Simulation summary

| formula | space group | system | expt. | functional | remark | result |
|---|---|---|---|---|---|---|
| Ga$_{7}$BP$_{8}$ | Pm | - | - | GLLB-SC | - | conduction-band effective mass 0.27 m0 |
| HfZr2TaMo2 | Imm2 | +1.5% biaxial strain in the (001) plane | - | DFT (PBEsol) | - | first-shell Zr bond distance (max.) 3.192 Å; out-of-plane strain ε$_{⊥}$ for the (001) orientation -1.724 % |
| CoNaGeO$_{4}$ | P6$_{2}$22 | - | - | DFT (r2SCAN) | - | magnetic moment 0.19 Bohr magnetons per atom |
| InAl4Sb5 | R3m | at 1 GPa | - | r2SCAN+rVV10 | - | mean atomic volume 29.8 Å³/atom |
| fcc Co | - | at 10 GPa | Co (Fm-3m) at ambient pressure: volume = 11.13 Å³/atom (diffraction) | EAM (force field) | - | mean atomic volume 10.6 Å³/atom |
| TaSe$_{2}$ | P6$_{3}$/mmc | on the lattice of TaS2 | - | r2SCAN+rVV10 | - | average DOS within approximately ±0.2 eV of the Fermi level 0.629 states/eV per atom |
| SnPtTi | F-43m | on the lattice of TiPtGe | - | GW (G0W0 from PBE) | - | calculated E$_{g}$ (direct) 2.122 eV |
| NbRuSr$_{2}$O$_{6}$ | C2/m | +1.6% biaxial strain in the (001) plane, other dimensions held | - | RPBE | - | average DOS within approximately ±0.2 eV of the Fermi level 0.332 states/eV per atom; degree of spin polarisation around E$_{F}$ -84.05 %; largest atomic spin magnetic moment 0.729 μB |
| CsCl-type MgPd | Pm-3m | +3% uniaxial strain along [001] | - | DFT (r2SCAN) | - | lowest ω$_{opt}$(Γ) (< 0 if imaginary) 243.9 1/cm |
| Sb | Pm-3m | - | volume = 31.55 Å³/atom (diffraction) | PW91 | - | mean atomic volume 30.9 Å³/atom |
| B11 AgTi | P4/nmm | - | AgTi (P4/mmm): volume = 17.17 Å³/atom (diffraction) | PET-OMAD-S (machine-learned potential) | - | mean atomic volume 16.5 Å³/atom |
| SnNb$_{3}$S$_{8}$ | - | free-standing 2D crystal | - | DFT (PBEsol) | - | average DOS within approximately ±0.2 eV of the Fermi level 0.493 states/eV per atom |
| AgNaO | P4/mmm | - | - | DFT (PBE) | - | crystallographic density D$_{x}$ 4.998 g/cm³; ⟨d$_{NN}$⟩ 2.186 Å; unit-cell edge length a 3.438 Å; c 4.128 Å; average nearest-neighbor distance at the 2-coordinate Ag site 2.064 Å |
| ZrAl$_{2}$PbO$_{6}$ | P4/mmm | - | - | PET-OMat-S+D3(BJ) (machine-learned potential) | - | mean atomic volume 10.2 Å³/atom |
| ReMo$_{2}$WS$_{8}$ | Pmm2 | - | - | PBEsol+SOC | - | average DOS within approximately ±0.4 eV of the Fermi level 0.238 states/eV per atom |
| ordered Hg$_{0.25}$Zn$_{0.75}$Se$_{0.5}$Te$_{0.5}$ | Pmm2 | +0.5% biaxial strain in the (001) plane | - | DFT (r2SCAN) | - | first-shell Hg bond distance (max.) 2.799 Å; out-of-plane strain ε$_{⊥}$ for the (001) orientation -0.612 % |
| Ag$_{2}$NaAsS$_{4}$ | I-42m | - | - | DFT (LDA) | - | crystallographic density D$_{x}$ 4.154 g/cm³; ⟨d$_{NN}$⟩ 2.330 Å; unit-cell edge length a 6.029 Å; c 9.718 Å; average nearest-neighbor distance at the 4-coordinate As site 2.192 Å |
| GeSi$_{5}$ | Imm2 | at 8 GPa | - | Tersoff (force field) | without LO-TO splitting | highest phonon wavenumber at q = 0 (without LO–TO splitting) 586 1/cm |
| SnAgNi$_{2}$ | Fm-3m | - | - | MACE-MPA-0 (machine-learned potential) | - | mean atomic volume 14.7 Å³/atom |
| RbI3 | I4/mmm | - | - | DFT (PBEsol) | - | lowest ω$_{opt}$(Γ) (< 0 if imaginary) -40.59 1/cm |
| SnGaSbS$_{4}$ | - | free-standing 2D crystal | - | HSEsol | doubtful | E$_{vac}$ − E$_{CBM}$ 4.56 eV |
| WNbSb2 | P-6m2 | - | - | rSCAN | - | enthalpy of formation 0.24 eV atom⁻¹ |
| Co2CCl2 | P-3m1 | - | - | LDA (VWN) | - | calculated band gap 0.00 eV |
| TaScC$_{2}$ | R-3m | +1.6% biaxial strain in the (0001) plane, other dimensions held | - | PET-OMAD-S (machine-learned potential) | - | E$_{strain}$ 9.885 meV/atom; ⟨σ$_{∥}$⟩ (tension positive) 8.454 GPa |
| Sn$_{2}$InCuP$_{4}$ | I-4 | - | - | PET-MAD-S 1.6 (machine-learned potential) | - | mean atomic volume 23.4 Å³/atom |
| MgZnO2 | P3m1 | - | - | BLYP | - | G$_{Hill}$ 48.26 GPa; E$_{VRH}$ 127.1 GPa; elastic stiffness c11 187.3 GPa; elastic stiffness c12 90.55 GPa; elastic stiffness c13 76.93 GPa |
| H$_{4}$NF phase I | - | -1% biaxial strain in the (0001) plane | unstrained H4NF (P63mc): highest zone-centre phonon = 2876 cm⁻¹ (powder, Raman spectroscopy) | DFT (r2SCAN) | without LO-TO splitting | highest phonon wavenumber at q = 0 (without LO–TO splitting) 3199 1/cm |
| CdF$_{2}$ | - | free-standing 2D crystal | - | hybrid DFT (HSE06) | - | E$_{vac}$ − E$_{CBM}$ 4.24 eV |
| TlGeI3 | R3m | +1.6% uniaxial strain along [0001] | - | DFT (r2SCAN) | - | strain averaged over the two transverse directions -0.217 % |
| Y$_{4}$LaN$_{5}$ | R-3m | +1% biaxial strain in the (0001) plane | - | DFT (PBE) | without LO-TO splitting | highest phonon wavenumber at q = 0 (without LO–TO splitting) 520 1/cm |
| Ni$_{2}$CoB$_{3}$ | C2/m | - | - | MACE-MPA-0 (machine-learned potential) | - | mean atomic volume 7.9 Å³/atom |
| SnPbSSe | R3m | +4.5% shear strain between [1-100] and [0001] | - | hybrid DFT (HSE06) | - | calculated band gap 0.44 eV |